Calculated properties

When CaSnSiO5 in C2/c is calculated with SCAN, the atomic volume is 12.2 A^3/atom. In experiments on CaSnSiO5 (C2/c), the volume is 12.16 Å³/atom (diffraction).